Computed values

When NaScPBr (R3m) is calculated with PBE, the lowest zone-center optical phonon frequency (negative if imaginary) is 68.80 cm⁻¹, the one-third of the trace of the high-frequency dielectric tensor is 6.536, the polarization-averaged long-wavelength refractive index is 2.557 and the birefringence n_∥ − n_⊥ relative to the optic axis is -0.587.
We ran HSE06 on cubic lead titanium oxide (Pm3̄m) (pressurized to 2.5 GPa) and found that its calculated band gap is 2.67 eV.
We ran PBE on SrHg (Pm3̄m) and found that its DOS within ~0.2 eV of E_F is 0.578 states/eV per atom, its avg. Fermi velocity v_F is 6.458 10⁵ m/s, its unscreened plasma energy averaged over polarisation directions is 5.108 eV and its bulk resistivity × MFP, directional mean is 15.77 10⁻¹⁶ Ω m².
When caesium peroxide (Immm) (pressurized to 1 GPa) is calculated with PBE, the average volume per atom is 26.4 Å³/atom. In experiments on CsO (Immm) at ambient pressure, the volume is 26.11 Å³/atom (diffraction).
When Fe₂Co₃Ni₃ (R3̄m) is calculated with PW91, the calculated band gap is 0.00 eV.
We ran r2SCAN on VW₃Ge₂Si₆ (Cm) and found that its DOS within ~0.4 eV of E_F is 0.245 states/eV per atom.
We ran vdW-DF-cx on L10 titanium monoaluminide (pressurized to 6 GPa) and found that its DOS within ~0.2 eV of E_F is 0.874 states/eV per atom, its avg. Fermi velocity v_F is 3.787 10⁵ m/s, its unscreened plasma energy averaged over polarisation directions is 5.076 eV, its ω_p (basal plane) is 5.249 eV, its unscreened plasma frequency along c is 4.711 eV and its bulk resistivity × MFP, directional mean is 8.414 10⁻¹⁶ Ω m².
We ran MACE-MPA-0 (machine-learned potential) on KCu₄O₃ (P4/mmm) (remark: without LO-TO splitting) and found that its ω_max(Γ) is 353 cm⁻¹.
We ran PBE on KLaZr₂O₆ (Pmm2) (remark: doubtful) and found that its hole effective mass (harmonic mean over directions) is 2.101 m_e.
We ran rVV10 on Cu3GeO4 (Cm) (on the lattice of Sn3GeO4) and found that its magnetic moment per atom is 0.03 μ_B/atom.
When Hf₄NbN₅ (I4/mmm) (+4.5% (001) biaxial strain, out-of-plane dimension fixed) is calculated with PBEsol, the DOS within ~0.2 eV of E_F is 0.383 states/eV per atom, the energy difference ΔE with respect to the unstrained lattice is 91.46 meV per atom and the average in-plane normal stress (+ tensile, − compressive) is 25.93 GPa.
When LaLuAl₂O₆ (R32) is calculated with HSE06@PBE, the calculated smallest valence-to-conduction band gap at the same k-point is 7.391 eV.
We ran r2SCAN on zirconium mononitride (P6₃/mmc) and found that its DOS within ~0.2 eV of E_F is 0.328 states/eV per atom.
We ran PBEsol on sodium tetrahydroborate (Cmcm) and found that its formation energy per atom is -0.31 eV per atom. In the lab, NaBH4 (Fm-3m) shows a formation enthalpy of -191.84 kJ/mol (single crystal, 298.15 K, solution calorimetry).
We ran PET-OMAD-S (machine-learned potential) on YScAlN3 (C2/m) and found that its average volume per atom is 11.4 Å³/atom.
We ran PET-MAD-S 1.6 (machine-learned potential) on InGaAlSb₃ (P3m1) and found that its Hill shear modulus is 24.38 GPa, its E_VRH is 62.21 GPa, its elastic modulus C11 is 82.42 GPa, its elastic modulus C12 is 29.62 GPa, its elastic modulus C13 is 25.11 GPa and its elastic modulus C33 is 92.28 GPa.